Calculated properties

r2SCAN+U+rVV10 gives Cu9Si12CO32F6 (P-1, #2) a K_0 of 44 GPa.
r2SCAN meta-GGA gives Fe4NiRh (P4/mmm, #123) a volume per atom of 12.2 Å³/atom.
DFT (HSE06) gives FeV(BO3)2 (R-3, #148) (start: HSE06) a bandgap of the HSE06 calculation used as input to G0W0 of 2.32 eV.
When HfO2 (phase not stated) is measured, the smallest direct gap is 5.9 eV. r2SCAN meta-GGA predicts that rutile HfO2 (P42/mnm) has a calculated lowest direct bandgap of 4.53 eV.
r2SCAN meta-GGA predicts that the (010) surface of LaWO3 (Pnma) has a specific surface energy of 1.40 J m⁻².
r2SCAN+rVV10 gives the (031) surface of Na4CdO3 (Imm2) a specific surface energy of 0.63 J m⁻².
In the lab, PdO (P42/mmc) shows a volume of 12.23 Å³/atom (diffraction). HSE06 hybrid DFT predicts that tetragonal PdO has a volume per atom of 12.4 Å³/atom.
Experiment gives Mo2B (I4/mcm) a formation enthalpy of -106.8 kJ/mol (tetragonal). r2SCAN meta-GGA predicts that tetragonal Mo2B (I4/mcm, #140) has an E_form of -0.33 eV/atom.
r2SCAN meta-GGA predicts that Sn3As8 (I2_13, #199) has a volume per atom of 32.2 Å³/atom.
r2SCAN meta-GGA gives WGa9 (Cmme, #67) a volume per atom of 20.2 Å³/atom.
PBEsol+DMFT at 600 K with a fixed double counting gives Ta2FeB2 (P4/mbm, #127) (double counting: fixed, bands: pbesol, kelvin: 600) a proportion of states on the magnetic ions at the poorer edge of the DMFT band gap, defined as 0 if the gap is absent or set by a broad band of 0.00 %.
r2SCAN+rVV10 predicts that Ge3C3Sb2 (P-1, #2) has a theoretical density of 4.96 g/cc, an E_hull (compound itself excluded from the hull) of 51 meV per atom, a cohesive energy of the solid of 5.06 eV/atom and a DOS at the Fermi level of 0.04 per eV per atom.
HSE06 hybrid DFT predicts that TlMg2OsO6 (P-1, #2) has a volume per atom of 12.0 Å³/atom.
r2SCAN+U predicts that CdFeInO4 (Imma, #74) has an E_form of -1.66 eV/atom.
r2SCAN meta-GGA gives a (001)-oriented surface of InAl4N5 (P2_1, #4) a specific surface energy of 2.17 J m⁻².
OFR2 predicts that FePd2Se2 (Ibam, #72) has a largest atom-resolved magnetic moment of 1.50 μ_B, a magnetisation μ_0M of 0.00 T, a magnitude of the spin polarisation of the Fermi-level density of states of 0.00 % and an energy change from FM to the most stable non-FM ordering of -27 meV per magnetic atom.
r2SCAN+U predicts that Cs4BiCu6SbF22 (Pm) has a G of 14 GPa and a Young's modulus of 36 GPa.
the RPA on the spins' coupling (on r2SCAN+U's orbitals) predicts that FeCrF7 (I4/m, #87) has a RPA energy difference ΔE = E(AFM) − E(FM) of -47 meV per magnetic atom.
As measured, Te (P3121) has a band gap of 0.33 eV. HSE06, with r2SCAN's spin-orbit correction predicts that trigonal Te (P3_121, #152) has a calculated absorber band gap in the cell of 0.42 eV.
r2SCAN+rVV10 predicts that NiSnSb2S6 (P-1, #2) has an E_form of -0.38 eV/atom.
r2SCAN+rVV10 predicts that CoGeMoSe6 (Pca2_1, #29) has an E_form of -0.37 eV/atom.
r2SCAN+rVV10 gives Hf2P3 (P6_3/mmc, #194) (nonmagnetic calculation) an E_form of -1.01 eV/atom.
r2SCAN+U predicts that MnV4O5 (C2/m, #12) has a total magnetic moment per atom of 0.00 μ_B/atom.
r2SCAN+rVV10 predicts that Au2GeMoO6 (P-1, #2) has a volume per atom of 14.1 Å³/atom.
r2SCAN+rVV10 gives Ca2PbSnTeSe3 (Cm, #8) a calculated lowest direct bandgap of 0.53 eV.
r2SCAN+U gives LiFe(SO4)F (C2/m, #12) a total magnetic moment per atom of 0.00 μ_B/atom.
PBEsol+DMFT at 600 K with a fixed double counting, paramagnetic gives Co6Ni5Zn (P4/mmm, #123) (double counting: fixed, kelvin: 600) a DMFT-calculated electronic gap of the paramagnet of 0.0 eV, a ratio of the DMFT effective mass to the band mass of 2.00, a γ per formula unit (DMFT) of 126.6 mJ/(mol K²), a largest long-lived local moment along one axis in paramagnetic DMFT of 0.80 μ_B and a largest instantaneous local magnetic moment along one axis from DMFT of 1.62 μ_B.
r2SCAN meta-GGA gives La2Mg3N4 (P-3m1, #164) a total magnetic moment per atom of 0.00 μ_B/atom.
r2SCAN meta-GGA predicts that CaIn2TiO6 (Pca21) has a volume per atom of 12.2 Å³/atom.
diffusion Monte Carlo on cohesion (with LDA's fixed nodes, against r2SCAN) predicts that alpha-quartz SiO2 (P3_221, #154) has a DMC correction to the cohesive energy of 0.04 eV/atom.
r2SCAN meta-GGA gives Mg2CoIr5B2 (P4/mbm) a theoretical density of 14.17 g/cc, an E_hull (compound itself excluded from the hull) of -35 meV per atom, a cohesive energy of the solid of 6.03 eV/atom and a DOS at the Fermi level of 0.35 per eV per atom.
r2SCAN meta-GGA predicts that Ba5(BO3)3Cl (C222_1, #20) has a theoretical density of 4.82 g/cc, an E_hull (compound itself excluded from the hull) of -14 meV per atom and a cohesive energy of the solid of 6.14 eV/atom.